Stillinger-Weber (force field) predicts that Cd3SSeTe in Cc has an atomic volume of 28.6 Å3/atom.

DFT (LDA) gives Cd2GeZnS4 in Amm2 (at 6 GPa) (remark: doubtful) an atomic volume of 17.3 Å3/atom.

PET-OMAD-S (machine-learned potential) gives Pt<sub>6</sub>BiSb in I4mm, No. 107 an atomic volume of 17.0 Å3/atom.

PBE+D3(BJ) gives WMoS<sub>2</sub>Te<sub>2</sub> in P-6m2, No. 187 an atomic volume of 20.4 Å3/atom.

DFT-PBE predicts that Zr<sub>2</sub>Mn<sub>3</sub>P<sub>3</sub> in Ama2, No. 40 has an atomic volume of 16.4 Å3/atom.

MACE-MPA-0 (machine-learned potential) predicts that Sr2ZrHfO6 in Fm-3m has an atomic volume of 14.5 Å3/atom.

DFT-PBEsol predicts that CuInW<sub>2</sub>O<sub>8</sub> in P2, No. 3 (+2% uniaxial strain parallel to [001]) has an atomic volume of 11.6 Å3/atom. Experimentally, unstrained CuInW2O8 (C2/c) has a volume of 11.68 Å³/atom (diffraction).

SCAN gives IrSn<sub>2</sub> in Fm-3m, No. 225 (at 1 gigapascals) an atomic volume of 20.7 Å3/atom. Experimentally, IrSn2 (Fm-3m) at ambient pressure has a volume of 21.22 Å³/atom (diffraction).

PET-OMat-S (machine-learned potential) predicts that Si2GeSn in P3m1 has an atomic volume of 24.8 Å3/atom.

CHGNet 0.3.0 (machine-learned potential) predicts that SnGe<sub>9</sub>Si<sub>6</sub> in P3m1, No. 156 (+2.4% isotropic strain within the (0001) plane) has an atomic volume of 23.5 Å3/atom.

optB88-vdW predicts that tetragonal AgI in P4/nmm (+3% biaxial strain in the (001) plane) has an atomic volume of 32.1 Å3/atom. As measured, unstrained AgI (P6mm) has a volume of 34.45 Å³/atom (diffraction).

DFT-PBE gives VNiB<sub>2</sub> in Pnma, No. 62 an atomic volume of 8.7 Å3/atom.

DFT-PBEsol predicts that HfTi<sub>3</sub>Si<sub>2</sub>Ge<sub>2</sub> in Pm, No. 6 (-2.25% isotropic strain within the (001) plane) has an atomic volume of 15.3 Å3/atom.

DFT-PBEsol predicts that Ta<sub>6</sub>AlSiC<sub>4</sub> in P-6m2, No. 187 has an atomic volume of 12.9 Å3/atom.

rev-vdW-DF2 predicts that Si2SeCTe5 in P3m1 (at 4 GPa) (remark: doubtful: the cell's symmetry or starting geometry may have kept it from a lower structure) has an atomic volume of 22.2 Å3/atom.

MACE-MPA-0 (machine-learned potential) predicts that AlGaO<sub>3</sub> in R32, No. 155 has an atomic volume of 9.3 Å3/atom.

DFT-PBE predicts that tungsten trisulfide in Pm-3m, No. 221 has an atomic volume of 25.7 Å3/atom.

PBE+D3(BJ) gives 3R-MoSSe in R3m an atomic volume of 18.3 Å3/atom.

rev-vdW-DF2 predicts that FePSe3 in C2/m has an atomic volume of 19.9 Å3/atom. Experiment gives FePSe3 (R3) a volume of 22.43 Å³/atom (diffraction).

DFT (LDA) gives MgHgZnS3 in P3m1 (-0.8% biaxial strain in the (0001) plane) an atomic volume of 21.4 Å3/atom.

DFT-PBE gives chalcopyrite zinc germanium arsenide an atomic volume of 23.5 Å3/atom. In the lab, ZnGeAs2 (I-42d) shows a volume of 22.40 Å³/atom (diffraction).

SevenNet-0 (machine-learned potential) gives AlIn<sub>3</sub>O<sub>6</sub> in R3, No. 146 (50% unlike-species pairs, R3 ordering) an atomic volume of 12.0 Å3/atom.

DFT-PBEsol gives Mn<sub>2</sub>CoNiGe<sub>2</sub> in P-6m2, No. 187 (-0.5% isotropic strain within the (0001) plane) an atomic volume of 11.8 Å3/atom.

MACE-MPA-0 (machine-learned potential) gives half-Heusler TiNiSb an atomic volume of 17.2 Å3/atom. As measured, it has a volume of 16.92 Å³/atom (diffraction).